At the hybrid DFT (HSE06) level, Cd5OS4 [I-4m2] (temperature: 300) shows a lattice thermal conductivity in its best direction at 300 K by the Boltzmann equation in HSE06 of 8.73 W/(m K), a mean lattice thermal conductivity with one isotope of each element at 300 K by the Boltzmann equation in HSE06 of 8.11 W/(m K), a share of the heat-carrying phonons' scattering that is by four-phonon collisions at 300 K by the Boltzmann equation in HSE06 of 24.5 %, a free path beyond which half of the heat is carried at 300 K by the Boltzmann equation in HSE06 of 94.9 nm, a lattice thermal conductivity along a at 300 K by the Boltzmann equation in HSE06 of 8.73 W/(m K) and a lattice thermal conductivity along b at 300 K by the Boltzmann equation in HSE06 of 8.73 W/(m K).
According to hybrid DFT (HSE06), ordered Mg0.2Zn0.8O [Cmc2_1] (temperature: 300) has a lattice thermal conductivity in its best direction at 300 K by the Boltzmann equation in HSE06 of 32.35 W/(m K), a mean lattice thermal conductivity with one isotope of each element at 300 K by the Boltzmann equation in HSE06 of 29.38 W/(m K), a share of the heat-carrying phonons' scattering that is by four-phonon collisions at 300 K by the Boltzmann equation in HSE06 of 7.3 %, a free path beyond which half of the heat is carried at 300 K by the Boltzmann equation in HSE06 of 191.4 nm, a lattice thermal conductivity along a at 300 K by the Boltzmann equation in HSE06 of 23.73 W/(m K) and a lattice thermal conductivity along b at 300 K by the Boltzmann equation in HSE06 of 27.01 W/(m K).
At the hybrid DFT (HSE06) level, VNiLiO4 [P4_122] (temperature: 300) (remark: without scattering by spins) shows a lattice thermal conductivity in its best direction at 300 K by the Boltzmann equation in HSE06 of 4.52 W/(m K), a mean lattice thermal conductivity with one isotope of each element at 300 K by the Boltzmann equation in HSE06 of 4.52 W/(m K), a lattice thermal conductivity along a at 300 K by the Boltzmann equation in HSE06 of 4.49 W/(m K), a lattice thermal conductivity along b at 300 K by the Boltzmann equation in HSE06 of 4.49 W/(m K) and a lattice thermal conductivity along c at 300 K by the Boltzmann equation in HSE06 of 4.52 W/(m K).
According to hybrid DFT (HSE06), baddeleyite-type HfO2 has a lattice thermal conductivity in its best direction at 300 K by the Boltzmann equation in HSE06 of 12.73 W/(m K).
At the hybrid DFT (HSE06) level, Zn2CdMgO4 [I-42m] (temperature: 300) shows a lattice thermal conductivity in its best direction at 300 K by the Boltzmann equation in HSE06 of 18.71 W/(m K), a mean lattice thermal conductivity with one isotope of each element at 300 K by the Boltzmann equation in HSE06 of 18.35 W/(m K), a share of the heat-carrying phonons' scattering that is by four-phonon collisions at 300 K by the Boltzmann equation in HSE06 of 8.0 %, a free path beyond which half of the heat is carried at 300 K by the Boltzmann equation in HSE06 of 137.1 nm, a lattice thermal conductivity along a at 300 K by the Boltzmann equation in HSE06 of 18.71 W/(m K) and a lattice thermal conductivity along b at 300 K by the Boltzmann equation in HSE06 of 18.71 W/(m K).
At the hybrid DFT (HSE06) level, CdCN2 [R-3m] shows a lattice thermal conductivity in its best direction at 300 K by the Boltzmann equation in HSE06 of 6.31 W/(m K).
According to hybrid DFT (HSE06), MgCu2O4 [I4_1/amd] has a lattice thermal conductivity in its best direction at 300 K by the Boltzmann equation in HSE06 of 47.51 W/(m K).
According to hybrid DFT (HSE06), AlZnAsSe [R3m] has a lattice thermal conductivity in its best direction at 300 K by the Boltzmann equation in HSE06 of 18.97 W/(m K).
According to hybrid DFT (HSE06), spinel CdIn2O4 [Fd-3m] has a lattice thermal conductivity in its best direction at 300 K by the Boltzmann equation in HSE06 of 17.23 W/(m K).
At the hybrid DFT (HSE06) level, chalcopyrite-type BeSiP2 shows a lattice thermal conductivity in its best direction at 300 K by the Boltzmann equation in HSE06 of 143.27 W/(m K).
According to hybrid DFT (HSE06), InCuSeS [I2_12_12_1] has a lattice thermal conductivity in its best direction at 300 K by the Boltzmann equation in HSE06 of 5.86 W/(m K).
According to hybrid DFT (HSE06), ThCu2Ba2S5 [C2/m] has a lattice thermal conductivity in its best direction at 300 K by the Boltzmann equation in HSE06 of 2.03 W/(m K) and a share of the lattice thermal conductivity in HSE06 at 300 K that is left in grains of 50 nm of 69.5 %.
At the hybrid DFT (HSE06) level, Mg2CdZn2Te5 [I-4m2] (temperature: 300) shows a lattice thermal conductivity in its best direction at 300 K by the Boltzmann equation in HSE06 of 7.49 W/(m K), a mean lattice thermal conductivity with one isotope of each element at 300 K by the Boltzmann equation in HSE06 of 6.65 W/(m K), a share of the heat-carrying phonons' scattering that is by four-phonon collisions at 300 K by the Boltzmann equation in HSE06 of 19.1 %, a free path beyond which half of the heat is carried at 300 K by the Boltzmann equation in HSE06 of 121.6 nm, a lattice thermal conductivity along a at 300 K by the Boltzmann equation in HSE06 of 7.49 W/(m K) and a lattice thermal conductivity along b at 300 K by the Boltzmann equation in HSE06 of 7.49 W/(m K).
At the hybrid DFT (HSE06) level, In2PbO5 [Cmcm] shows a lattice thermal conductivity in its best direction at 300 K by the Boltzmann equation in HSE06 of 6.42 W/(m K).
According to hybrid DFT (HSE06), δ-AlO2H [Pmn2_1] (temperature: 300) has a lattice thermal conductivity in its best direction at 300 K by the Boltzmann equation in HSE06 of 38.51 W/(m K), a mean lattice thermal conductivity with one isotope of each element at 300 K by the Boltzmann equation in HSE06 of 27.64 W/(m K), a share of the heat-carrying phonons' scattering that is by four-phonon collisions at 300 K by the Boltzmann equation in HSE06 of 5.0 %, a free path beyond which half of the heat is carried at 300 K by the Boltzmann equation in HSE06 of 23.6 nm, a lattice thermal conductivity along a at 300 K by the Boltzmann equation in HSE06 of 38.51 W/(m K) and a lattice thermal conductivity along b at 300 K by the Boltzmann equation in HSE06 of 21.07 W/(m K). In the lab, AlO2H (Pmn21) shows a thermal conductivity of 10.9 W/(m K) (polycrystal, 295 K, time-domain thermoreflectance).
At the hybrid DFT (HSE06) level, orthorhombic TiCaO3 shows a lattice thermal conductivity in its best direction at 300 K by the Boltzmann equation in HSE06 of 3.20 W/(m K).
According to hybrid DFT (HSE06), SnTi2O6 [P-31m] has a lattice thermal conductivity in its best direction at 300 K by the Boltzmann equation in HSE06 of 7.89 W/(m K).
At the hybrid DFT (HSE06) level, YPS [Pnma] shows a lattice thermal conductivity in its best direction at 300 K by the Boltzmann equation in HSE06 of 9.38 W/(m K).
According to hybrid DFT (HSE06), CdCa3O4 [Pmmn] has a lattice thermal conductivity in its best direction at 300 K by the Boltzmann equation in HSE06 of 23.53 W/(m K) and a rise in the lattice thermal conductivity in HSE06 at 300 K with one isotope of each element of 1.3 %.
According to hybrid DFT (HSE06), Nb2Mg3O8 [C2/c] (temperature: 300) has a lattice thermal conductivity in its best direction at 300 K by the Boltzmann equation in HSE06 of 6.32 W/(m K), a mean lattice thermal conductivity with one isotope of each element at 300 K by the Boltzmann equation in HSE06 of 5.12 W/(m K), a share of the heat-carrying phonons' scattering that is by four-phonon collisions at 300 K by the Boltzmann equation in HSE06 of 5.0 %, a free path beyond which half of the heat is carried at 300 K by the Boltzmann equation in HSE06 of 26.9 nm, a lattice thermal conductivity along a at 300 K by the Boltzmann equation in HSE06 of 4.21 W/(m K) and a lattice thermal conductivity along b at 300 K by the Boltzmann equation in HSE06 of 4.84 W/(m K).
At the hybrid DFT (HSE06) level, B6O [R-3m] (temperature: 300, grain: 1) shows a lattice thermal conductivity in its best direction at 300 K by the Boltzmann equation in HSE06 of 296.56 W/(m K), a mean lattice thermal conductivity with one isotope of each element at 300 K by the Boltzmann equation in HSE06 of 312.06 W/(m K), a share of the heat-carrying phonons' scattering that is by four-phonon collisions at 300 K by the Boltzmann equation in HSE06 of 0.9 %, a free path beyond which half of the heat is carried at 300 K by the Boltzmann equation in HSE06 of 834.7 nm, a lattice thermal conductivity along a at 300 K by the Boltzmann equation in HSE06 of 296.56 W/(m K) and a lattice thermal conductivity along b at 300 K by the Boltzmann equation in HSE06 of 296.56 W/(m K).
At the hybrid DFT (HSE06) level, AlLiS2 [I-42d] shows a lattice thermal conductivity in its best direction at 300 K by the Boltzmann equation in HSE06 of 25.21 W/(m K).
At the hybrid DFT (HSE06) level, stannite-type SnZnAg2S4 shows a lattice thermal conductivity in its best direction at 300 K by the Boltzmann equation in HSE06 of 2.23 W/(m K).
At the hybrid DFT (HSE06) level, WBi2O6 [Pca2_1] shows a lattice thermal conductivity in its best direction at 300 K by the Boltzmann equation in HSE06 of 2.44 W/(m K).